DFT results

Calculations on high quartz (silicon dioxide) ((10$\bar{1}$0) in-plane biaxial strain of -1.2%) with PBEsol yield an energy relative to the unstrained structure of 2.819 meV/atom and a direction-averaged in-plane stress σ$_{ip}$ (positive for tension) of -2.489 GPa.
Calculations on In$_2$SeS (space group P$\bar{6}$m2) with LDA yield an enthalpy of formation of -0.54 eV atom⁻¹.
Calculations on InAl$_2$AsBi$_2$ (space group Cm) with PET-OMAD-S (machine-learned potential) yield a Hill-averaged shear modulus G$_H$ of 20.35 GPa, a Hill-averaged Young's modulus of 53.06 GPa, a VRH Poisson's ratio of 0.304, a longitudinal wave velocity of the polycrystalline aggregate of 3.456 km s⁻¹, a v$_t$ (polycrystal) of 1.835 km s⁻¹ and a Debye temperature from elastic wave velocities of 195.8 K.
With WC, we obtain for RbMgF3 (space group Pm-3m) (on the lattice of KMgF3) a compression modulus of 88 GPa.
With PBEsol, we obtain for AuCdSn$_2$ (space group P$\bar{3}$m1) ((10$\bar{1}$0) in-plane biaxial strain of -1.5%) a c lattice constant of 5.524 Å, a crystallographic density D$_x$ of 9.375 g/cm^3, a mean nearest-neighbour distance of 2.800 Å, a distance from tin to the closest atom in its first coordination shell of 2.837 Å, a first-shell Sn bond distance (max.) of 3.063 Å and a lattice strain perpendicular to the (10$\bar{1}$0) planes of 1.952 %.
Calculations on Co3Pt3PdZn (space group P4mm) with MACE-MPA-0 (machine-learned potential) yield a C44 of 114.2 GPa.
Calculations on Sn$_3$SiO$_8$ (space group Cmmm) with MACE-MPA-0 (machine-learned potential) yield a V/N of 11.3 Å³/atom.
Calculations on ZnSnO$_3$ (zinc metastannate) (space group R3c) ((0001) in-plane biaxial strain of -1.2%) with rev-vdW-DF2 yield an energy relative to the unstrained structure of 3.241 meV/atom and a direction-averaged in-plane stress σ$_{ip}$ (positive for tension) of -4.106 GPa.
With PET-OMat-S (machine-learned potential), we obtain for MnRuGa2 (space group P4/mmm) a V/N of 14.0 Å³/atom.
With r2SCAN, we obtain for Ti2CuAl (space group Cmmm) (at 2 GPa) a first-shell Cu bond distance (max.) of 2.877 Å and a volume change of -1.516 %.
Experiment gives GeTe (Fm-3m) a volume of 27.27 Å³/atom (diffraction). With PBEsol, we obtain for cubic germanium monotelluride (space group Fm$\bar{3}$m) a V/N of 25.7 Å³/atom.
With HSE06@PBE, we obtain for Al$_3$BN$_4$ (space group P$\bar{4}$3m) (+3.6% equibiaxial strain in (001), other strain components zero) a calculated direct band gap of 4.385 eV.
Calculations on TiN (space group P63/mmc) with r2SCAN (remark: doubtful) yield an average v$_F$ of 3.629 10⁵ m/s.
Calculations on FeB-type titanium monosilicide ((001) in-plane biaxial strain of +2.25%) with TPSS yield a mean density of states in a window of roughly ±0.2 eV centred on E$_F$ of 0.310 states/eV per atom.
With HSE06, we obtain for LuScTa$_2$Se$_8$ (space group Cm) a calculated band gap of 1.22 eV.
Calculations on an atomically thin sheet of Sn$_2$ZrPtS$_4$Se$_4$ (+3% in-plane uniaxial strain perpendicular to the shortest lattice vector, other dimensions fixed) with r2SCAN yield a conduction band minimum below the vacuum level of 5.50 eV.